DFT results

[DFT (PBEsol)] FeNa2GeS4 (C2), spins up-up-down: largest spin moment on one atom = 3.132 μB, energy relative to the parallel start = 2.591 meV per Fe atom
[rev-vdW-DF2] VHfBr6 (P-31m), spins up-up-down: largest spin moment on one atom = 2.432 μB, energy relative to the parallel start = -44.85 meV per V atom
[rev-vdW-DF2] NiO (nickelous oxide) (I4/mmm), spins up-up-down: largest spin moment on one atom = 1.399 μB, energy relative to the parallel start = -170.3 meV per Ni atom [measured: NiO (Fm-3m): ordered moment = 1.94 μB (for Ni, at 2 K, by neutron diffraction, on a powder)]
[rVV10+U+SOC] L12 Pt3Er: largest spin moment on one atom = 2.857 μB, largest orbital moment on one atom, in size = 1.930 μB
[r2SCAN-L] ErCsO2 (R-3m): largest spin moment on one atom = 2.880 μB
[RS-DDH] Mn2PbCl6 (P-31m), +2% uniaxial strain along [0001]: largest spin moment on one atom = 4.551 μB
[HISS] PtCo2 (Cmcm), spins parallel: largest spin moment on one atom = 2.307 μB
[B3PW91] CoSb2O6 (P-31m): largest spin moment on one atom = 2.743 μB [measured: CoSb2O6 (P42/mnm): ordered moment = 3.3 μB (powder, for Co, neutron diffraction)]
[HSE06 hybrid DFT] CuUBa2O6 (I4/mmm): largest spin moment on one atom = 0.743 μB
[r2SCAN meta-GGA] Rb2FeF5 (P4/mmm), -1.5% uniaxial strain along [001]: largest spin moment on one atom = 4.216 μB, energy relative to the unstrained cell = 1.442 meV/atom, uniaxial stress, positive in tension = -1.519 GPa [measured: unstrained Rb2FeF5 (Pnma): ordered moment = 3.5 μB (for Fe, extrapolated to 0 K)]
[HSE12] AgTmSe2 (P-421m): largest spin moment on one atom = 1.958 μB
[HSE12s] Cr2FeSrO8 (P-3m1), +2% uniaxial strain along [11-20]: largest spin moment on one atom = 4.250 μB
[r2SCAN+rVV10] C4H12Cl2CoN20 (P4nc), at 16 GPa: largest spin moment on one atom = 0.852 μB
[HSE06 hybrid DFT] MnRbP (P4/nmm) (remark: doubtful: this method may have relaxed the cell to another structure than the given one): largest spin moment on one atom = 3.879 μB [measured: ordered moment = 3.87 μB (powder, for Mn, 12.5 K, neutron diffraction)]
[DFT-LDA] IrFeBaO6 (P312), at 1.5 GPa: largest spin moment on one atom = 1.466 μB
[HSE06+D3(BJ)] Pt2ZrVS8 (P3m1), at 0.5 GPa: largest spin moment on one atom = 1.261 μB
[rMS-RPBEl] Pt2Re2Se5Te3 (P3m1) (remark: doubtful): largest spin moment on one atom = 1.775 μB
[HSE06 hybrid DFT] Nb2NiLaO7Cl (P4/mmm): largest spin moment on one atom = 1.768 μB
[SOGGA] Cu3V (Pm-3m): largest spin moment on one atom = 2.039 μB
[DFT (PBEsol)] RuBaO4 (I41/amd), on the lattice of CaRuO4: largest spin moment on one atom = 0.962 μB, median energy of the optical transitions = 4.505 eV
[HSE06 hybrid DFT] MoCrN2 (P4/mmm), at 6 GPa (remark: doubtful: the run may have ended in a false, metastable or unconverged electronic or spin state): largest spin moment on one atom = 2.681 μB
[HSE06+D3(BJ)] V2Sn2S5Se3 (Pm): largest spin moment on one atom = 1.504 μB
[HSE06 hybrid DFT] VZrNbS6 (P3m1): largest spin moment on one atom = 1.237 μB
[DFT-LDA] fluorite-type americium(IV) oxide (remark: doubtful: a missing or small moment may come from starting with too little spin, or none): largest spin moment on one atom = 0.000 μB
[r2SCAN+D3(BJ)] KOsOCl4 (C2/m), +1.6% uniaxial strain along [010] (remark: doubtful: the k-mesh, or the interpolation on it, may be too coarse): largest spin moment on one atom = 0.671 μB
[r2SCAN meta-GGA] Co3LaBa2O7 (P1): largest spin moment on one atom = 2.490 μB
[DFT (PBEsol)] CuNpS2 (P21/c): largest spin moment on one atom = 3.806 μB
[HSE06 hybrid DFT] NpBr4 (neptunium(IV) bromide) (I41/amd), +2.25% biaxial strain in the (100) plane: largest spin moment on one atom = 3.191 μB
[optB88-vdW] AlFeLa2O6 (C2/m), +2% biaxial strain in the (001) plane: largest spin moment on one atom = 3.920 μB
[DFT (PBEsol)] InMoMg2O6 (R3), +2% biaxial strain in the (0001) plane, other dimensions held: largest spin moment on one atom = 0.466 μB, energy relative to the unstrained cell = 9.377 meV/atom, mean in-plane stress, positive in tension = 7.130 GPa
[TPSS] C10H24Cu2N4O8 (P-1), at 8 GPa (remark: not the ground state): largest spin moment on one atom = 0.178 μB
[r2SCAN meta-GGA] Ag4CrNi3O8 (R-3m): largest spin moment on one atom = 2.730 μB